First-principles data

Within AM05, the (11-20) surface of Ti2C (P-3m1) (9.1 Å film) is found to have a surface energy of 2.95 J/m2.

InSnSe3 (P-1) was studied in DFT-r2SCAN (remark: doubtful: the average over energy may be far from the value at the Fermi level itself, and can even change the other way), where its density of states within about 0.4 eV of the Fermi level equals 0.201 states/eV per atom.

A neutral platinum monovacancy in MnFe$_{2}$Pt$_{2}$Ni$_{5}$ (C2/m) (30-site supercell, all Δμ = 0 relative to the elemental phases) was studied in r²SCAN+rVV10 (remark: doubtful: it includes the strain energy of another functional's geometry), where its formation energy equals 2.23 eV.

Within DFT-r2SCAN, the Y$_{3}$RhPd$_{2}$In$_{2}$Sn (010) surface (Amm2) (13.2 Å thick layer) is found to have a density of states within about 0.2 eV of the Fermi level of 0.637 states/eV per atom.

TaMo$_{8}$ (I4/mmm) was studied in DFT-PBEsol, where its density of states within about 0.4 eV of the Fermi level equals 0.548 states/eV per atom.

FeCo2Ga4 (I4/mmm) was studied in DFT-PBEsol (remark: doubtful: two programs disagree under PBEsol), where its density of states within about 0.4 eV of the Fermi level equals 0.520 states/eV per atom.

The (010) surface of LaYPd2In4 (Amm2) (6.8 Å film) was studied in DFT-HSE06, where its work function equals 3.81 eV.

Within PET-OMAD-S (machine-learned potential), HfCuZn (P-62m) (remark: without LO-TO splitting) is found to have a highest zone-center phonon frequency of 226 cm-1.

Within MACE-MPA-0 (machine-learned potential), a neutral gallium monovacancy (site 3 of 3) in In$_{4}$Ga$_{3}$Sb$_{7}$ (Imm2) (28-site supercell, all Δμ = 0 relative to the elemental phases) is found to have a formation energy of 1.61 eV.

The (100) surface of CaFeO3 (Pnma) (5.3 Å film) was studied in DFT-PBEsol, where its largest spin moment on one atom equals 2.780 μB.

YbZnSn (P63mc) was studied in DFT-r2SCAN, where its volume equals 22.8 Å³/atom. In experiments on YbZnSn (P63mc), the volume is 23.32 Å³/atom (diffraction).

Within vdW-DF-C09, the Zr$_{2}$NiCu (010) surface (P2$_{1}$/m) (8.3 Å thick layer) (remark: doubtful: it includes the strain energy of another functional's geometry) is found to have a surface energy of 2.40 J/m2.

Neutral antisite bismuth on the selenium sublattice (site 5 of 6) in KP$_{2}$BiSe$_{6}$ (P2$_{1}$) (40-atom host supercell) was studied in TASK, where its net spin moment of the cell equals 1 μB and its largest spin moment on one atom equals 0.419 μB.

A zinc-on-aluminum substitution in Ga$_{3}$AlP$_{2}$As$_{2}$ (P-4m2) (sublattice concentration 1/4) was studied in DFT-PBEsol, where its substitution energy equals 1.13 eV.

A (11-20) thin film of CaGe$_{2}$ (thickness t ≈ 10 Å) was studied in DFT-r2SCAN, where its calculated band gap equals 0.00 eV.

L12 Mn3Ge (Pm-3m) was studied in DFT-PBEsol, where its density of states within about 0.4 eV of the Fermi level equals 1.190 states/eV per atom, its spin polarisation near the Fermi level equals 47.62 % and its largest spin moment on one atom equals 1.680 μB. Measurements on it find an ordered moment of 0.87 μB (powder, for Mn, saturation magnetisation per Mn).

the Nb$_{4}$RhPt$_{3}$ (110) surface (P4/mmm) (3.9 Å thick layer) was studied in r²SCAN+SOC, where its density of states within about 0.2 eV of the Fermi level equals 1.034 states/eV per atom.

The (100) surface of Pt5Ni4 (C2/m) (8.0 Å film) was studied in DFT-r2SCAN, where its net magnetic moment equals 0.61 μB/atom.

Within OFR2, Ca$_{3}$Mg$_{2}$Ag (P4/mmm) is found to have a density of states within about 0.4 eV of the Fermi level of 0.766 states/eV per atom.

Within DFT (LDA), the AgTlO$_{2}$ (10-10) surface (R-3m) (9.9 Å thick layer) is found to have a work function of 6.13 eV.

Within B1WC, a manganese-on-silicon substitution in beta-Y$_{2}$Si$_{2}$O$_{7}$ (C2/m) (sublattice concentration 1/6) is found to have a calculated widest gap near the Fermi level of 2.449 eV, a calculated gap between filled and empty levels of 2.449 eV, a net spin moment of the cell of 3 μB and a largest spin moment on one atom of 2.625 μB.

Within DFT-HSE06, the BaHfWN$_{4}$ (110) surface (P2$_{1}$/m) (7.9 Å thick layer) is found to have an electron affinity of 1.47 eV.

Within DFT-r2SCAN, Ti$_{5}$VAg$_{8}$ (Cmmm) (remark: not the ground state; doubtful) is found to have a density of states within about 0.4 eV of the Fermi level of 0.615 states/eV per atom, a spin polarisation near the Fermi level of 17.65 % and a largest spin moment on one atom of 2.494 μB.

Cr2HfVN4 (R3m) was studied in DFT-PBEsol (remark: doubtful; without LO-TO splitting), where its highest zone-center phonon frequency equals 611 cm-1.